First-principles data

With PBEsol, we obtain for CsFeO<sub>6</sub>I in P312 (5 GPa) a volume of 15.2 Å³/atom.
Calculations on CsHg in Pm-3m with HSE06 yield a transverse speed of sound in a polycrystal of 0.717 km/s and an elastic Debye temperature of 63.60 K.
With HSE06, we obtain for rutile vanadium dioxide in P4<sub>2</sub>/mnm ([110], [001] shear strain component = +1.12%) a net moment of 0.33 μB/atom.
With MS2, we obtain for Nb<sub>2</sub>SSi in P6<sub>3</sub>/mmc a density of states within about 0.2 eV of the Fermi level of 0.440 states/eV per atom.
With M11, we obtain for RaSrO4 in C2/m (at 12 GPa) a calculated smallest direct gap of 9.580 eV.
With HSE06, we obtain for Hg<sub>3</sub>Zn<sub>3</sub>Se<sub>4</sub>Te<sub>2</sub> in Cm (+1.6% (100) biaxial strain) a calculated band gap of 0.67 eV.
Calculations on Ba<sub>2</sub>ScBiSn<sub>2</sub>O<sub>9</sub> in Cmmm with r²SCAN yield an energy of formation of -2.44 eV/atom.
Calculations on Au<sub>8</sub>InSn<sub>2</sub> in C2/m with HSE06 yield a density of states within about 0.4 eV of the Fermi level of 0.275 states/eV per atom.
With PET-OMat-S (machine-learned potential), we obtain for Cs<sub>4</sub>Pb<sub>4</sub>I<sub>3</sub>Cl<sub>9</sub> in Pm (+1% (100) biaxial strain) an energy relative to the unstrained cell of 0.438 meV/atom and a mean in-plane stress, positive in tension of 0.177 GPa.
With HSE06, we obtain for KBe2F5 in C2 (-1% uniaxial strain along [001]) a lattice constant a of 8.081 Å, a lattice constant b of 4.508 Å, a lattice constant c of 6.013 Å, a density of 2.311 g/cm³, a mean distance to the nearest neighbour of 1.672 Å and a shortest distance from F to its first shell of neighbours of 1.488 Å.
With r²SCAN, we obtain for Hf2Pt3Si4 in P-3m1 a density of 10.82 g/cm³, a mean distance to the nearest neighbour of 2.506 Å, a lattice constant a of 4.239 Å, a lattice constant c of 10.40 Å and a mean distance from the Pt site to its first shell of neighbours of 2.556 Å.
With PBEsol, we obtain for Ca2CrN3 in P-1 a volume of 13.3 Å³/atom. When Ca2CrN3 (P-1) is measured, the volume is 13.78 Å³/atom (173 K, diffraction).
Calculations on SrSiCl6 in Fm-3m with r²SCAN yield a calculated band gap of 3.26 eV.
Calculations on scandium(III) telluride in Fddd ([100], [001] shear strain component = +2.4%) with HSE06 yield a calculated band gap of 0.66 eV.
Calculations on LaAg<sub>5</sub>Se<sub>4</sub> in C2/m with PBEsol yield an energy of formation of -0.49 eV/atom.
With PBEsol, we obtain for Ba<sub>2</sub>Ru<sub>4</sub>As<sub>3</sub>P in Amm2 a volume of 20.3 Å³/atom.
Calculations on CrAl<sub>3</sub> in I4/mmm (+2% uniaxial deformation along [001], cell otherwise fixed) with PBEsol (remark: not the ground state) yield a net moment of 0.52 μB/atom.
Calculations on CaGa<sub>2</sub>GeO<sub>6</sub> in R-3 with MACE-MPA-0 (machine-learned potential) yield an elastic constant C44 of 29.20 GPa, a Poisson's ratio (Hill average) of 0.287, a longitudinal speed of sound in a polycrystal of 6.161 km/s, a transverse speed of sound in a polycrystal of 3.369 km/s and an elastic Debye temperature of 482.6 K.
With LDA, we obtain for CdAl4Sb4Se in R3m (remark: doubtful: it includes the strain energy of another functional's geometry) an energy of formation of -0.24 eV/atom.
Calculations on Cu3AsS3Se in Ama2 with HSE06 (remark: doubtful: it includes the strain energy of another functional's geometry) yield an energy of formation of -0.26 eV/atom.
Calculations on Sc<sub>3</sub>Al<sub>3</sub>WO<sub>12</sub> in R3 with CHGNet 0.3.0+D3(BJ) (machine-learned potential) yield a volume of 10.4 Å³/atom.
Calculations on Ag<sub>2</sub>IrBr<sub>6</sub> in Fm-3m with PBEsol (remark: without LO-TO splitting) yield a top optical phonon of 256 cm-1.
With MS2, we obtain for MgLaAlO<sub>4</sub> in Aem2 a calculated band gap of 2.87 eV.
Calculations on Ba5Ga6 in P-6m2 (on the lattice of Ba5Al6) with r²SCAN yield an elastic constant C33 of 40.40 GPa, an elastic constant C44 of 16.22 GPa, a Poisson's ratio (Hill average) of 0.212, a longitudinal speed of sound in a polycrystal of 2.972 km/s, a transverse speed of sound in a polycrystal of 1.797 km/s and an elastic Debye temperature of 185.1 K.
Calculations on ZrIr<sub>6</sub>Al in P4/mmm (+2% uniaxial deformation along [001], cell otherwise fixed) with MGGAC yield a calculated band gap of 0.00 eV.
With PBEsol+DMFT, we obtain for PtPdSb<sub>4</sub> in Fd-3m a largest lasting moment of a d shell in the paramagnet of 0.009 μB, a largest instantaneous moment of a d shell of 0.733 μB and a mass enhancement of the quasiparticles of 1.006.
Calculations on Y<sub>6</sub>CuAuAl<sub>4</sub> in I4/mmm (in the Sc<sub>6</sub>CuAuAl<sub>4</sub> lattice) with PBEsol yield a calculated band gap of 0.00 eV.
Calculations on Hf<sub>5</sub>RhIr<sub>4</sub> in P4/mmm with r2SCAN-L yield a density of states within about 0.2 eV of the Fermi level of 0.762 states/eV per atom.
With HSE06+D3, we obtain for BrI in Cmcm (-1% biaxial strain in the (001) plane) a calculated band gap of 2.23 eV.
Calculations on ZrTaCSn in P-3m1 with MACE-MPA-0 (machine-learned potential) yield a volume of 16.9 Å³/atom.
Calculations on BaMnS2O8 in R-3 with PBEsol yield a net moment of 0.42 μB/atom.
Calculations on IrSn<sub>2</sub> in Fm-3m with HSE12s yield a density of states within about 0.2 eV of the Fermi level of 0.355 states/eV per atom and a mean Fermi velocity of 8.816 10⁵ m/s.